DFT results

| compound | symmetry | case | expt. | functional | remark | B0 [GPa] |
|---|---|---|---|---|---|---|
| V2MoB6 | R-3m, no. 166 | - | - | PBEsol | - | 308 |
| YSc2InN4 | Cmmm, no. 65 | - | - | PET-OMAD-S+D3(BJ) (machine-learned potential) | - | 194 |
| RhCuAg2 | P4/mmm | - | - | PET-OMat-S (machine-learned potential) | - | 129 |
| TiMoN | I41md, no. 109 | - | - | PBEsol | doubtful | 190 |
| NaCl-type BaSe | - | - | bulk modulus = 43 GPa (high-pressure x-ray diffraction) | PBEsol | - | 40 |
| Janus SnSSe | P3m1, no. 156 | - | - | PBE+D3(BJ) | - | 36 |
| Ca3PCl3 perovskite | - | - | - | LDA | - | 50 |
| NiAs-type ScTe | - | - | - | SevenNet-0 (machine-learned potential) | - | 64 |
| WMo2Pt | P4/mmm | - | - | r2SCAN | - | 292 |
| ScCuAs2 | P4/nmm | - | - | PBEsol | - | 106 |
| ordered Sc0.5In0.5N | P3m1, no. 156 | - | - | PBEsol | - | 140 |
| NaMgAs | P4/nmm, no. 129 | - | - | PBEsol | - | 35 |
| SrMgO2 | P4/mmm, no. 123 | - | - | SevenNet-l3i5+D3(BJ) (machine-learned potential) | - | 110 |
| fluoroperovskite CsCaF3 | - | - | bulk modulus = 50.9 GPa (from measured elastic constants) | PBEsol | - | 53 |
| InAl2SbAs2 | I-4m2, no. 119 | - | - | PET-OMAD-S (machine-learned potential) | - | 57 |
| tetragonal CaSi2 | - | - | - | PET-OMAD-S (machine-learned potential) | - | 64 |
| CaPbS2 | P4/mmm | - | - | PBE | - | 55 |
| cooperite (PtS) | - | +1% strain applied along the [001] axis | - | PBEsol | - | 148 |
| tetragonal TlInSe2 | I4/mcm, no. 140 | - | - | PBEsol | - | 30 |
| VNbCN | P3m1, no. 156 | - | - | PET-MAD-S 1.6 (machine-learned potential) | - | 267 |
| NiIn2 | I4/mcm, no. 140 | - | - | PBEsol | - | 90 |
| L21 TiCu2Al | - | - | - | PBEsol | - | 148 |
| WTaCuAl5 | P4/mmm | - | - | PBEsol | - | 153 |
| Ga3P2As | P3m1, no. 156 | - | - | PBEsol | - | 80 |